First-principles data

According to HSE03, the Pb₅S₂Se₂Te (112̄0) surface (space group No. 166) (4.3 Å film) has an IP of 5.00 eV.

At the HSE06@PBE level, the (100) surface of In2AlAs3 (space group I-4m2) (4.3 Å film) shows an IP of 5.56 eV.

At the DFT (r2SCAN) level, the ZrNb₃C₂N₂ (112̄0) surface (space group No. 156) (4.6 Å film) (remark: doubtful: it includes the strain energy of another functional's geometry) shows a surface formation energy of 3.01 J/m².

As measured, ZnSe (F-43m) has a surface energy of 0.6 J/m² ((110) face, fracture energy, fracture experiments). At the LAK level, the (10-10) surface of wurtzite ZnSe (space group P63mc) (13.8 Å film) (remark: doubtful: it includes the strain energy of another functional's geometry) shows a surface formation energy of 0.39 J/m².

At the DFT (PBE) level, Zn₂SeTe (space group No. 156) shows a V/N of 26.6 Å³/atom.

According to DFT (PBE), Be substituting for Ga in zinc-blende GaAs (space group F-43m) (1 in 16) (remark: doubtful) has an energy of substitution of 0.62 eV.

At the LAK level, a neutral vacant nitrogen site in Ta₅NbN₆ (space group No. 174) (36-atom cell) shows a density of states within about 0.4 eV of the Fermi energy of 0.159 states/eV per atom.

At the DFT (PBE) level, the La₂Sb (100) surface (space group No. 139) (7.0 Å film) shows an electron work function of 2.80 eV.

In the lab, ZnO (P63mc) shows an ionisation energy of 7.3 eV (n-type, photoelectric emission). According to DFT (PBE), the (001) surface of rock-salt ZnO (space group Fm-3m) (10.7 Å film) has an IP of 5.21 eV.

According to PET-OMat-S (machine-learned potential), the FeB-type ZrGe (010) surface (7.9 Å film) has a surface formation energy of 1.44 J/m².

At the DFT (r2SCAN) level, the (110) surface of chalcopyrite MgSiAs2 (space group I-42d) (6.3 Å film) shows a conduction band minimum below the vacuum level of 4.65 eV.

At the DFT (PBE) level, the MgZnO₂ (112̄0) surface (space group No. 166) (4.5 Å film) shows a surface formation energy of 2.11 J/m².

According to rigid-ion Morse (force field), the MgSiO₃ (100) surface (space group No. 12) (6.3 Å film) has a surface formation energy of 0.87 J/m².

According to optB88-vdW, palladium replacing indium in InGaTe₂ (space group No. 166) (1 in 7) has a density of states within about 0.4 eV of the Fermi energy of 0.360 states/eV per atom.

According to PBE+D3(BJ), a sheet of tetradymite-type Sb₂SeTe₂ (3 layers) has a cleaving energy of 0.46 J/m².

At the DFT (PBEsol) level, the Pb₅SeTe₄ (112̄0) surface (space group No. 166) (9.0 Å film) shows a calculated band gap E_g of 0.82 eV.

At the RPBE+D3 level, a neutral vacant nitrogen site (site 1 of 4) in GeSi₂N₄ (space group No. 9) (28-atom cell) shows a calculated largest E_g near the Fermi energy of 1.061 eV and a calculated occupied-unoccupied gap of 0.322 eV.

At the LAK level, a neutral Bi vacancy (4-fold site) in Y2PdNiBi2 (space group R3m) (24-atom cell, from the pure elements) (remark: doubtful: it includes the strain energy of another functional's geometry) shows a defect formation energy of 2.97 eV.

When NaH (Fm-3m) is measured, the bulk modulus is 19 GPa (NaCl). According to PBEsol+D3, NaH (space group No. 225) has a compression modulus of 23 GPa.

At the r²SCAN0 level, Na₃AgGe₂S₆ (space group No. 1) (remark: doubtful: it includes the strain energy of another functional's geometry) shows a ΔH_mix relative to Ag₂GeS₃ (Cmc21) and Na₂GeS₃ (Cmc21) of 8.805 meV per atom.

At the DFT (PBEsol) level, a neutral vacant gallium site (site 1 of 2) in defect chalcopyrite CdGa₂Se₄ (space group No. 82) (35-atom cell) shows a largest single-site spin moment (m_max) of 0.198 μB.

At the MACE-MPA-0 (machine-learned potential) level, Co₄PdPtNi₈ (space group No. 10) shows a speed of sound (shear waves, polycrystal) of 3.114 km s⁻¹ and a Debye temperature from elastic constants of 454.7 K.

At the PW91 level, the SrHfCO (112̄0) surface (space group No. 160) (6.9 Å film) shows a calculated band gap E_g of 0.83 eV.

According to DFT (PBE), the Ti₂NbN₃ (001) surface (space group No. 139) (12.8 Å film) (remark: doubtful: it includes the strain energy of another functional's geometry) has a surface formation energy of 1.34 J/m².

According to DFT-LDA, the FeGa₃ (001) surface (space group No. 136) (16.2 Å film) has a largest single-site spin moment (m_max) of 1.379 μB.

In experiments on GaAl3N4 (alloy, P63mc), the band gap is 5.2 eV (film, doped, 295 K, photoluminescence). According to hybrid DFT (HSE06), cadmium replacing aluminum (site 1 of 3) in GaAl₃N₄ (space group No. 6) (1 in 12) has a calculated largest E_g near the Fermi energy of 3.269 eV, a calculated occupied-unoccupied gap of 0.917 eV, a total spin moment m_s of the cell of 1 μB and a largest single-site spin moment (m_max) of 0.459 μB.

According to DFT-LDA, I substituting for Se in 1T-PtSe2 (space group P-3m1) (1 in 18) has a density of states within about 0.4 eV of the Fermi energy of 0.318 states/eV per atom.

At the rev-vdW-DF2 level, a sheet of BN (space group Fmm2) (2 layers) shows a m_e* of 0.45 m_e.

According to rSCAN, a substitutional phosphorus atom in a sheet of C (2.08% P) (remark: doubtful) has an electron work function of 4.36 eV.

At the DFT-LDA level, a neutral O interstitial in HfNbCN (space group R3m) (28-atom cell) shows a density of states within about 0.4 eV of the Fermi energy of 0.302 states/eV per atom.

According to r²SCAN+D3(BJ), phosphorus replacing selenium (site 2 of 2) in W₂SSe₂Te (space group No. 156) (5.56% P) has a length of lattice vector a of 3.321 Å, a unit-cell parameter c of 13.09 Å, a ⟨d⟩ from the doped site to its 3 NNs of 2.381 Å and a per-atom volume change ΔV/V_0 of -0.367 %.

At the DFT (r2SCAN) level, a neutral P vacancy (site 4 of 6) in TaNbP2 (space group Cm) (36-atom cell, from the pure elements) shows a defect formation energy of 4.44 eV.